DFT results

Compound & Symmetry & Case & measured & Method & Result \\
\hline
hexagonal NaLuO$_2$ & P6$_3$/mmc, no. 194 & at 2 GPa & - & r²SCAN & lattice parameter a 3.290 angstrom; unit-cell edge length c 11.07 angstrom; calculated density 7.363 g cm⁻³; ⟨d$_{NN}$⟩ 2.291 angstrom; minimum first-shell coordination distance d$_{min}$ of Lu 2.226 angstrom; maximum first-shell bond length around lutetium 2.226 angstrom \\
cubic AgAl$_7$ & Fm$\bar{3}$m, no. 225 & - & - & DFT-LDA & cell volume per atom 16 Å³/atom \\
tetragonal NbTi$_2$InB & P4/mmm, no. 123 & - & - & HSE & stiffness matrix element C33 334.6 GPa; stiffness matrix element C44 66.20 GPa; Poisson's ratio (Voigt–Reuss–Hill average) 0.252; longitudinal acoustic velocity (polycrystalline average) 6.534 km/s; v$_t$ (polycrystal) 3.763 km/s; elastic Debye temperature θ$_D$ 491.7 K \\
tetragonal Co$_2$HfSi$_2$ & I4/mmm, no. 139 & - & - & r2SCAN+rVV10 & electronic density of states near the Fermi level (within about 0.2 eV) 0.420 states/eV per atom \\
tetragonal NbAs & I4$_1$md, no. 109 & -1% biaxial strain in the (110) plane & - & DFT-LDA & strain energy 4.457 meV atom⁻¹; mean in-plane stress (negative in compression) -4.435 GPa \\
trigonal RbNaAg$_2$Se$_2$ & P$\bar{3}$m1, no. 164 & - & - & MS-PBEl & cell volume per atom 27 Å³/atom \\
orthorhombic ordered PbGe$_{0.5}$Sn$_{0.5}$ & Pmm2, no. 25 & - & - & GGA-PBEsol & cell volume per atom 35 Å³/atom \\
rhombohedral KBiS$_2$ & R3m, no. 160 & - & KBiS2 (R-3m): band gap = 1.55 eV (powder, diffuse reflectance) & HSE & computed VBM–CBM gap 2.0 eV \\